Simulation summary

TiTa3Co8 in P3m1, +0.75% uniaxial strain along [0001] / PBEsol / D(E) averaged from about 0.4 eV below to about 0.4 eV above E_F: 1.425 states/eV per atom / E_strain: 0.787 meV/atom / tension-positive uniaxial stress: 2.902 GPa
wurtzite indium monophosphide in P6_3mc / PBE / VRH shear modulus G: 31.07 GPa / Young's modulus (Voigt–Reuss–Hill average): 79.40 GPa / stiffness matrix element C11: 104.5 GPa / stiffness matrix element C12: 42.27 GPa / stiffness matrix element C13: 30.47 GPa [expt.: InP (F-43m): shear modulus 34.3 GPa (isotropic average of measured elastic constants), Young's modulus 89 GPa]
InGa2Al3As6 in P31m / r2SCAN / VRH shear modulus G: 41.68 GPa / Young's modulus (Voigt–Reuss–Hill average): 104.7 GPa / stiffness matrix element C11: 132.9 GPa / stiffness matrix element C12: 48.09 GPa / stiffness matrix element C13: 32.05 GPa
GeGa2Te4, atomically thin sheet / PBEsol (remark: doubtful) / electron work function: 5.08 eV
Zr3SiO8 in Amm2, on the lattice of Zr3TiO8 / PBEsol (remark: doubtful) / CBM effective mass: 1.15 m0
beta-InGaO3, +3% biaxial strain in the (001) plane / PET-OMat-S+D3(BJ) (machine-learned potential) / atomic volume: 13.1 Å3/atom [expt.: unstrained InGaO3 (P63/mmc): volume 11.42 Å³/atom (diffraction)]
Sr2HfTiO6 in Amm2, +3% shear strain between [001] and [100] / WC (remark: doubtful) / harmonic average of the effective mass of holes over crystal directions: 1.345 m0
zinc-blende aluminum monophosphide, +1.2% biaxial strain in the (110) plane / GW (G₀W₀@PBE) / theoretical band gap: 2.26 eV [expt.: unstrained AlP (F-43m): band gap 2.4 eV (300 K)]